Calculations on orthorhombic ZrAg<sub>2</sub>K<sub>2</sub>Te<sub>4</sub> in No. 21 with r2SCAN yield an energy of formation of -0.90 eV/atom.

With GAM, we obtain for rhombohedral V<sub>2</sub>Pb<sub>2</sub>SrO<sub>8</sub> in No. 166 a volume of 15.4 Å³/atom.

With rev-vdW-DF2, we obtain for a (100)-oriented surface of orthorhombic Ga<sub>2</sub>PdHf in No. 62 (16.3 Å film) (remark: doubtful: it includes the strain energy of another functional's geometry) a surface energy of 1.91 J/m2.

Calculations on a (11-20)-oriented surface of rhombohedral ZnCaAsH in No. 166 (8.2 Å film) with HISS yield an ionization energy of 4.82 eV.

Calculations on RbCdIrCl6 in P312 with HSE06 (remark: doubtful) yield a hole mass (harmonic mean over directions) of 2.826 m_e.

With HSE06+D3(BJ), we obtain for trigonal Nb<sub>2</sub>CSTe in No. 156 a calculated gap between filled and empty levels of 0.000 eV.

With vdW-DF3-opt2, we obtain for orthorhombic ordered Mg<sub>0.5</sub>Zn<sub>0.5</sub>Te in No. 33 a calculated smallest direct gap of 1.720 eV.

With HSE12s, we obtain for a (10-10)-oriented surface of hexagonal MnTaGe in No. 189 (16.7 Å film) (remark: doubtful: it includes the strain energy of another functional's geometry) a surface energy of 2.46 J/m2.

With PBEsol, we obtain for a (11-20)-oriented surface of rhombohedral NbRbCl<sub>6</sub> in No. 166 (4.8 Å film) an ionization energy of 7.46 eV.

With vdW-DF-C09, we obtain for tetragonal MnW<sub>2</sub>Ti in No. 129 a density of states within about 0.2 eV of the Fermi level of 0.564 states/eV per atom.

With r2SCAN, we obtain for L21 AlNi<sub>2</sub>Sc an energy of formation of -0.63 eV/atom.

With r2SCAN, we obtain for the (001) surface of Ir2Co5 in C2/m (5.6 Å film) a work function of 4.65 eV.

With PBEsol, we obtain for cubic GaRhHfMg in No. 216 a refractive index at 193 nm of 1.140 and an extinction coefficient at 193 nm of 2.094.

With HSE06, we obtain for CuHg2BSeS3 in P1 a calculated band gap of 1.03 eV.

With r2SCAN, we obtain for a neutral Ru vacancy defect (next to 5 Rh and 7 Ru) in hexagonal Rh<sub>3</sub>Ru<sub>4</sub> in No. 176 (28-atom cell, Ru-rich) a defect formation energy of 2.15 eV.

Calculations on a (100)-oriented surface of monoclinic InZnCsP<sub>2</sub> in No. 12 (13.3 Å film) with PBEsol yield an electron affinity of 2.98 eV.

With WC, we obtain for monoclinic WNiO<sub>4</sub> in No. 13 (remark: not the ground state) a largest spin moment on one atom of 1.555 μB. In the lab, it shows an ordered moment of 2.25 μB (single crystal, for Ni, single-crystal neutron diffraction).

Calculations on rhombohedral HoLiSe<sub>2</sub> in No. 166 with optPBE-vdW yield a largest spin moment on one atom of 3.736 μB.

Calculations on rhombohedral Ag<sub>3</sub>Rb<sub>2</sub>FrAs<sub>2</sub> in No. 166 with HSE06 yield a calculated widest gap near the Fermi level of 1.856 eV and a calculated gap between filled and empty levels of 1.856 eV.

With HSE06, we obtain for a neutral Ba interstitial in trigonal BaKSb in No. 157 (27-atom cell) (remark: doubtful: the moment doesn't fit the electron count, so bands are partly filled on this k-mesh) a calculated widest gap near the Fermi level of 0.675 eV, a calculated gap between filled and empty levels of 0.000 eV, a net spin moment of the cell of 1.75 μB and a largest spin moment on one atom of 0.073 μB.

Calculations on hexagonal Al<sub>3</sub>CuMoNb in No. 186 with revTPSS (remark: doubtful: it includes the strain energy of another functional's geometry) yield an energy of formation of -0.33 eV/atom.

Calculations on rhombohedral AlZn<sub>8</sub>Pt<sub>6</sub> in No. 148 with LDA yield a density of states within about 0.4 eV of the Fermi level of 0.370 states/eV per atom.

Calculations on a neutral interstitial N atom in trigonal Ga<sub>6</sub>RhY<sub>2</sub> in No. 147 (27-atom cell, from the pure elements) with HSE06 (remark: doubtful: it includes the strain energy of another functional's geometry) yield a defect formation energy of 0.31 eV.

Calculations on Ge incorporated on the Ga sublattice in tetragonal ordered In<sub>0.5</sub>Ga<sub>0.5</sub>As in No. 122 (10% Ge) with r2SCAN yield a lattice constant a of 5.920 Å, a lattice constant c of 11.73 Å and a change in volume per atom of 0.936 %.

With HSE06, we obtain for rhombohedral TaBi<sub>2</sub>NaO<sub>6</sub> in No. 146 a calculated widest gap near the Fermi level of 4.375 eV and a calculated gap between filled and empty levels of 4.375 eV.

Calculations on the (311) surface of diamond cubic Si in Fd-3m (13.1 Å film, hydrogen-capped) with N12 yield a surface energy relative to the bulk and H2 molecules of 0.502 J/m².

Calculations on a neutral Ta vacancy (next to 5 Si, 6 Ta and 4 V) in Ta5V5Si6 in Amm2 (32-atom cell) with HSE06 yield a density of states within about 0.4 eV of the Fermi level of 0.436 states/eV per atom.

Calculations on the (100) surface of YZrAs in P4/nmm (6.1 Å film) with r2SCAN yield a surface energy of 1.47 J/m2.

Calculations on a (010)-oriented surface of monoclinic Ba<sub>4</sub>PI<sub>5</sub> in No. 12 (9.7 Å film) with optB88-vdW (remark: doubtful: it includes the strain energy of another functional's geometry) yield a surface energy of 0.42 J/m2.

Calculations on a 2D form of monoclinic Sn<sub>3</sub>Nb<sub>2</sub>S<sub>7</sub>Se<sub>3</sub> in No. 8 (1 layer) with LDA yield an ionization energy of 5.81 eV.

Calculations on the (101) surface of MgMo4Ir5 in P4/mmm (11.0 Å film) with r2SCAN yield a mean distance to the nearest neighbour of 2.641 Å, a distance between the film's outermost nuclei of 10.34 Å and a shortest distance between two atoms of 2.537 Å.

Calculations on a (100)-oriented surface of orthorhombic TaScO<sub>4</sub> in No. 31 (7.8 Å film) with HSE06 yield a mean distance to the nearest neighbour of 1.878 Å, a distance between the film's outermost nuclei of 6.296 Å and a shortest distance between two atoms of 1.825 Å.